DFT results

Compound, Space group, System, Functional, Remark, Result, experiment
MgNiIn, "I4mm, tetragonal", -, PBEsol, -, elastic constant C13 69.83 GPa; elastic constant C33 75.05 GPa; elastic constant C44 67.77 GPa; Drude plasma energy (mean over directions) 5.444 eV; Drude plasma energy (in the basal plane) 5.902 eV; Drude plasma energy (along c) 4.387 eV, -
Ca3Y, "Pm-3m, cubic", -, HSE12, -, volume 41 Å³/atom, -
Rb2NaLiSe2, P-4m2, -, PBEsol, -, formation energy -1.1 eV/atom, -
Rb2NaGaI4, "P2/m, monoclinic", pressurized to 4 GPa, PBEsol, without LO-TO splitting, highest zone-center phonon frequency 174 cm-1, -
Be2Cd3SSe4, "Imm2, orthorhombic", -, HSE06, -, calculated smallest direct gap 2.337 eV, -
chalcopyrite ZnSnAs2, -, -, PET-OMAD-S (machine-learned potential), -, volume 25 Å³/atom, volume 25.04 Å³/atom (diffraction)
La2MoWN6, "Pm, monoclinic", -, HSE06, -, volume 13 Å³/atom, -
Te, "P3_121, trigonal", -0.5% strain applied along the [0001] axis, PBEsol+D3, doubtful: it relaxed to a cell whose proportions differ from the given one's by over 8%; without LO-TO splitting, highest zone-center phonon frequency 129 cm-1, unstrained Te (P3221): highest zone-centre phonon 141 cm⁻¹ (Raman at room temperature)
MnP-type WP, "Pnma, orthorhombic", -1% strain applied along the [100] axis, MACE-MPA-0 (machine-learned potential), -, volume 15 Å³/atom, unstrained WP (Pnma): volume 14.39 Å³/atom (diffraction)
Sn2Pb3Se2Te3, "R3m, rhombohedral", -1.6% strain applied along the [1-100] axis, MACE-MPA-0 (machine-learned potential), -, lowest optical phonon at the zone centre (negative if imaginary) 26.32 cm⁻¹, -
V2Sn, "I4/mmm, tetragonal", -, r2SCAN, -, volume 16 Å³/atom, -
NbCu2Al, "P4mm, tetragonal", -, HSE06, -, density of states within about 0.2 eV of the Fermi level 0.290 states/eV per atom; mean Fermi velocity 7.096 10⁵ m/s, -
CaCuGe, "P-6m2, hexagonal", -, LDA, doubtful, density of states within about 0.2 eV of the Fermi level 0.354 states/eV per atom; mean Fermi velocity 6.187 10⁵ m/s, -
Ag2In2TeSe3, "C2, monoclinic", -, HSE06, -, mean electron effective mass 0.09 m_e, -
tetragonal perovskite SrHfO3, -, ε_biax = -1.5% in the (110) plane, PBEsol, -, calculated smallest direct gap 4.066 eV, "SrHfO3 (Pnma): band gap 6.1 eV (film, spectroscopic ellipsometry)"
Li4Ge4As3P, "R3m, rhombohedral", -, PET-OMat-S (machine-learned potential), -, bulk modulus 33 GPa, -
Li2ClBr, "P-4m2, tetragonal", pressurized to 0.5 GPa, HSE06, -, calculated smallest direct gap 6.371 eV, -
MgCu2SiS4, I-42m, +1.5% biaxial strain in the (001) plane, PBEsol, -, volume 18 Å³/atom, "unstrained MgCu2SiS4 (Pmn21): volume 18.83 Å³/atom (293 K, diffraction)"
Ca4AsP11, P1, -2% biaxial strain in the (100) plane, DSH, -, calculated smallest direct gap 2.147 eV, -
MgHfZrPd, P4mm, -, PET-OMat-S (machine-learned potential), without LO-TO splitting, highest zone-center phonon frequency 245 cm-1, -
Ba2AlTaO6, "Fm-3m, cubic", -, TASK, -, calculated smallest direct gap 4.715 eV, -
Ge2Sn5C, "Pmm2, orthorhombic", -, SOGGA, -, calculated band gap 0.0 eV, -
InPO4, "Cmmm, orthorhombic", -, HSE06, -, longest distance from P to its first shell of neighbours 1.816 Å, -
Fe2BiSbO8, Immm, "+2.4% uniaxial strain along [100], other dimensions held", SevenNet-0 (machine-learned potential), -, lowest optical phonon at the zone centre (negative if imaginary) 72.41 cm⁻¹, -
AuGePSe, "R3m, rhombohedral", -, r2SCAN, -, formation energy 0.0 eV/atom, -
MgCdO2, C2/c, -, SevenNet-l3i5 (machine-learned potential), -, lowest optical phonon at the zone centre (negative if imaginary) -67.51 cm⁻¹, -
In2Te, "R-3m, rhombohedral", pressurized to 4 GPa, r2SCAN, -, lattice constant a 4.113 Å; lattice constant c 34.28 Å; density 7.086 g/cm³; mean distance to the nearest neighbour 3.029 Å; shortest distance from In to its first shell of neighbours 3.008 Å; longest distance from In to its first shell of neighbours 3.075 Å, In2Te (phase not stated) at ambient pressure: density 6.47 g/cm³
K4AuBr2Cl, "P2/m, monoclinic", -, r2SCAN, -, density 3.242 g/cm³; mean distance to the nearest neighbour 3.248 Å; lattice constant a 8.014 Å; lattice constant b 4.616 Å; lattice constant c 8.050 Å; β of the conventional cell 109.3 °, -
SiC, "P3m1, trigonal", -3% strain applied along the [11-20] axis, HSE06, -, volume 10 Å³/atom, "unstrained SiC (51-layer polytype, R3m): volume 10.34 Å³/atom (diffraction)"
BaAg5, "P6/mmm, hexagonal", -, r2SCAN, -, "resistivity times mean free path, ρλ (along c) 8.677 10⁻¹⁶ Ω m²", -
In3TiRh4, "P4/mmm, tetragonal", -, RPA@r²SCAN, -, formation energy -0.6 eV/atom, -
Ba2PtCu, "R3m, rhombohedral", -, optPBE-vdW, -, lowest optical phonon at the zone centre (negative if imaginary) 54.45 cm⁻¹, -